DFT results

BaSrPbHfO6 (space group F-43m)
functional: DFT (PBEsol)
enthalpy of formation: -2.63 eV per atom

Sn5Pb3S2Se2Te4 (space group P1)
functional: MACE-MPA-0 (machine-learned potential)
enthalpy of formation: -0.40 eV per atom

Pt2Li3AgH4 (space group C2)
functional: DFT-LDA
remark: doubtful
enthalpy of formation: -0.47 eV per atom

BaSi (space group Cmcm)
functional: PET-OMAD-S (machine-learned potential)
enthalpy of formation: -0.46 eV per atom
measured: formation enthalpy = -100 kJ/mol (give or take 0.03, by Knudsen effusion)

ZrRuV (space group P-62m)
functional: DFT (PBE)
enthalpy of formation: -0.17 eV per atom

Mg3Ag (space group Immm)
functional: DFT (PBE)
enthalpy of formation: -0.11 eV per atom

TeO3 (space group Pnma)
functional: DFT (PBEsol)
remark: doubtful: it includes the strain energy of another functional's geometry
enthalpy of formation: -0.93 eV per atom
measured: TeO3 (R-3c): formation enthalpy = -348 kJ/mol (298 K)

Bi4S3Se3 (space group Pm)
functional: PET-OMat-S (machine-learned potential)
remark: doubtful: it includes the strain energy of another functional's geometry
enthalpy of formation: -0.34 eV per atom

C40 NbSi2
functional: r2SCAN meta-GGA
remark: doubtful: it includes the strain energy of another functional's geometry
enthalpy of formation: -0.53 eV per atom
measured: formation enthalpy = -32.1 kcal/mol (298 K)

Y3ScB8 (space group P6/mmm)
functional: MACE-MPA-0 (machine-learned potential)
enthalpy of formation: -0.62 eV per atom

PdPtSn8 (space group C222)
functional: DFT (PBE)
remark: doubtful: it includes the strain energy of another functional's geometry
enthalpy of formation: -0.25 eV per atom

HfZr2CN2 (space group P3m1)
functional: DFT (PBE)
remark: doubtful: it includes the strain energy of another functional's geometry
enthalpy of formation: -1.52 eV per atom